Simulation summary

Al5PAs3Sb (Cm) by PBEsol => formation energy per atom -0.38 eV per atom
SnSiO4(100) slab (P-421m), 4.4 Å film by PET-OMat-S (machine-learned potential) => surface energy per unit area 0.25 J m⁻²
In4SbP3 (P-43m), silicon dopant on an antimony site, 1 in 4 by r2SCAN (remark: doubtful) => substitution energy E_sub 1.19 eV
HfZrSeTe3 (P3m1), As substituting for Te (site 2 of 6), 1 in 18 by PBE+D3(BJ) => unit-cell parameter a 3.826 Å, c-axis length 25.62 Å, mean distance between the dopant and its 3 nearest neighbours 2.632 Å, per-atom volume change ΔV/V0 -0.741 %
perovskite MgGeO3 (Pnma), (100) surface, 7.7 Å film by PBEsol => surface energy per unit area 1.51 J m⁻²
Cu2PBr(11-20) slab (R3m), 5.5 Å film by PBE (remark: doubtful: the cells may differ in a second way, such as a distortion that only some of them made, so their differences needn't come from the stated change) => density of states within about 0.2 eV of the Fermi energy 0.289 states/eV per atom
Ruddlesden-Popper Ba2SnO4 (I4/mmm) by HSE06@PBE => calculated energy gap 4.34 eV
Ta2W2Mo (R3m), silver dopant on a molybdenum site, 1 in 7 by r2SCAN => density of states within about 0.4 eV of the Fermi energy 0.568 states/eV per atom
Mn2PdNi (P4/mmm) by PBEsol => density of states within about 0.2 eV of the Fermi energy 0.598 states/eV per atom, Fermi-surface average of vF 4.329 10⁵ m/s, spin polarization near the Fermi level -45.50 %, largest local spin magnetic moment μ_spin 3.558 Bohr magnetons
orthorhombic CuTe, bismuth dopant on a tellurium site, 6.25% Bi by r2SCAN+D3(BJ) => unit-cell parameter a 3.188 Å, lattice constant b 3.965 Å, c-axis length 7.063 Å, mean distance between the dopant and its 4 nearest neighbours 2.781 Å, per-atom volume change ΔV/V0 -0.405 %
Zr4PtZn (C2/m) by PBEsol => unit-cell parameter a 11.32 Å, lattice constant b 3.313 Å, c-axis length 6.525 Å, ρ 8.848 g/cc, average nearest-neighbor distance ⟨dNN⟩ 2.866 Å, angle between the a and c axes of the conventional cell 106.4 deg
2H-VTe2 (P63/mmc), 2D slab, 2 layers by LDA => workfunction 5.30 eV [lab value: VTe2 (P-3m1): work function = 4.7 eV (film, 1 layer, (001) face, 300 K, synchrotron photoemission)]
ferroelectric LiTaO3 (R3c), ruthenium dopant on a tantalum site, 1 in 8 by PBEsol => net spin magnetization integrated over the cell 3 Bohr magnetons
HfCoGa (P-62m), (10-10) surface, 6.0 Å film by LDA => workfunction 3.68 eV
Y2TaNbO8 (P1), phosphorus dopant on an oxygen site (site 3 of 8), 1 in 16 by PW91 => net spin magnetization integrated over the cell 1 Bohr magnetons, largest local spin magnetic moment μ_spin 0.219 Bohr magnetons
TiBrCl (P4/nmm) by vdW-DF-C09 => calculated energy gap 0.70 eV
MgZn4S5(11-20) slab (R3m), 5.8 Å film by r2SCAN => average nearest-neighbor distance ⟨dNN⟩ 2.285 Å, distance between the top and bottom atomic planes of the slab 4.213 Å, min. internuclear distance 2.240 Å
BaSrScTaO6 (F-43m) by PBEsol => incompressibility 164 GPa
Al13Ge2P12As3 (Cm), close pair by PBE => unit-cell parameter a 6.865 Å, lattice constant b 11.86 Å, c-axis length 16.09 Å, closest separation of the Ge atom pair 3.892 Å
Ba2ZrSnO6 (P4/mmm) by MACE-MPA-0 (machine-learned potential) => atomic volume 15.0 Å3/atom
KLiAu2S2(010) slab (Amm2), 11.7 Å film by HSE06@PBE (remark: doubtful: the cells may differ in a second way, such as a distortion that only some of them made, so their differences needn't come from the stated change) => electron affinity 2.46 eV
NbTiN2 (P-3m1), (10-10) surface, 5.0 Å film by AM05 => workfunction 3.62 eV
Sr5Al9 (R-3m) by LAK (remark: doubtful: it includes the strain energy of another functional's geometry) => formation energy per atom -0.28 eV per atom
Sn3PtS7Se (R3m), neutral platinum-on-tin antisite defect, 24-atom cell, from the pure elements by PBEsol => E_f -0.11 eV